Simulation summary

Li2MgCoN2 (R3m) / PBEsol (remark: not the ground state) / density 3.728 g/cm³ / mean distance to the nearest neighbour 2.030 Å / lattice constant a 3.380 Å / lattice constant c 16.90 Å / mean distance from the Co site to its 10 nearest neighbours 2.235 Å
tetragonal MoIr3 (I4/mmm) / PBEsol+DMFT / largest lasting moment of a d shell in the paramagnet 0.117 μB / largest instantaneous moment of a d shell 1.758 μB / mass enhancement of the quasiparticles 1.042
orthorhombic HgWO4 (Cmcm) / LDA (remark: doubtful: it includes the strain energy of another functional's geometry) / formation energy -1.8 eV/atom [expt.: HgWO4 (C2/c): formation enthalpy = -1.62 eV/atom (298 K)]
rhombohedral Ga4Al2N3AsP2 (R3), +2.4% biaxial strain in the (0001) plane, other dimensions held / PBEsol / density of states within about 0.4 eV of the Fermi level 0.088 states/eV per atom / energy relative to the unstrained cell 13.54 meV/atom / mean in-plane stress, positive in tension 5.569 GPa
monoclinic Ni3AgSn2Sb (Cm), -3% biaxial strain in the (100) plane / r2SCAN / volume 17 Å³/atom
tetragonal Cr2RhCu (P4/mmm) / r2SCAN / volume 13 Å³/atom
orthorhombic AgCNSe (Pnnm) / MACE-MPA-0 (machine-learned potential) / volume 24 Å³/atom
RbPrS2 (R-3m) / SevenNet-0 (machine-learned potential) / volume 30 Å³/atom [expt.: volume = 29.44 Å³/atom (293 K, diffraction)]